DFT results

r2SCAN+rVV10 predicts that N1 O3 P1 Sr2 (space group Pnma, #62) has an atomic volume of 14 Å³ per atom.
HSE gives Mg4Ta2O9 (space group P21/c) an atomic volume of 11 Å³ per atom. When Mg4Ta2O9 (P-3c1) is measured, the volume is 10.82 Å³/atom (diffraction).